Computed values

When the (111) surface plane of vacancy-ordered double perovskite Rb2TeCl6 (18.3 Å film) is calculated with HSE06@PBE, the theoretical band gap is 3.49 eV. Experiment gives bulk Rb2TeCl6 (Fm-3m) an optical gap of 2.38 eV (300 K, diffuse reflectance).